Computed values

formula & space group & case & functional & volume [Å³/atom] & expt. \\
\hline
D022 NbPd$_{3}$ & I4/mmm, #139 & - & GGA-PBEsol & 14.9 & volume = 15.01 Å³/atom (diffraction) \\
zinc-blende copper(I) chloride & F$\bar{4}$3m, #216 & - & GGA-PBEsol & 18.6 & volume = 19.90 Å³/atom (diffraction) \\
HfMoN & P3m1 & - & PET-OMat-S (machine-learned potential) & 13.8 & - \\
Cs$_{2}$SnBr$_{2}$Cl$_{4}$ & I4/mmm, #139 & - & PET-OMat-S (machine-learned potential) & 36.4 & - \\
TaNbMo$_{2}$ & P4/mmm, #123 & - & rev-vdW-DF2 & 16.6 & - \\
rock-salt calcium sulfide & - & pressurized to 4 GPa & PBE+D3(BJ) & 21.1 & CaS (Fm-3m) at ambient pressure: volume = 23.03 Å³/atom (diffraction) \\
Na$_{3}$LiBr$_{4}$ & Pm$\bar{3}$m, #221 & - & PET-OMAD-S (machine-learned potential) & 24.7 & - \\
CuAu-type InGaP$_{2}$ & - & under biaxial strain of -2% in the (001) plane & rSCAN & 22.3 & - \\
wurtzite ZnO & P63mc & +2.4% biaxial strain in the (0001) plane & GGA-PBE & 12.5 & unstrained ZnO (P63mc): volume = 11.90 Å³/atom (298 K, diffraction) \\
zinc-blende InSb & F-43m & - & PBE+D3 & 36.0 & volume = 33.85 Å³/atom (diffraction) \\
cubic perovskite CsHgF$_{3}$ & - & pressurized to 5 GPa & PET-OMAD-S (machine-learned potential) & 17.7 & CsHgF3 (Pm-3m) at ambient pressure: volume = 19.09 Å³/atom (diffraction) \\
3C-silicon carbide & - & - & r²SCAN & 10.4 & volume = 10.35 Å³/atom (diffraction) \\
half-Heusler hafnium nickel tin & F$\bar{4}$3m, #216 & - & GGA-PBEsol & 18.3 & volume = 18.77 Å³/atom (diffraction) \\
B2 CoAl & Pm-3m & - & EAM (force field) & 13.1 & - \\
ZrNb$_{2}$B$_{6}$ & R$\bar{3}$m, #166 & - & GGA-PBE & 9.6 & - \\
Li$_{3}$In$_{2}$ & R$\bar{3}$m, #166 & - & PET-OMat-S (machine-learned potential) & 19.0 & volume = 19.18 Å³/atom (diffraction) \\
Li$_{3}$Au & Fm$\bar{3}$m, #225 & ε_[001] = -3%, uniaxial & GGA-PBE & 15.4 & unstrained Li3Au (Fm-3m): volume = 15.64 Å³/atom (diffraction) \\
zinc-blende boron phosphide & F$\bar{4}$3m, #216 & ε_[111] = -3%, uniaxial & revPBE & 11.5 & unstrained BP (F-43m): volume = 11.68 Å³/atom (diffraction) \\
C & Fd-3m & at 12 GPa & GGA-PBEsol & 5.5 & C (Fd-3m) at ambient pressure: volume = 5.67 Å³/atom (293 K, diffraction) \\
B$_{2}$NP & Cm, #8 & ε_[010] = +0.75%, uniaxial & DFT-LDA & 9.6 & - \\
cubic perovskite potassium magnesium hydride & - & - & GGA-PBEsol & 12.5 & volume = 13.04 Å³/atom (diffraction) \\
half-Heusler TiCoSb & F-43m & - & r²SCAN & 16.7 & - \\
AuPd$_{2}$In & P3m1, #156 & - & rVV10 & 18.4 & - \\
hexagonal InGaO$_{3}$ & - & - & DFT-LDA & 11.4 & volume = 11.42 Å³/atom (diffraction) \\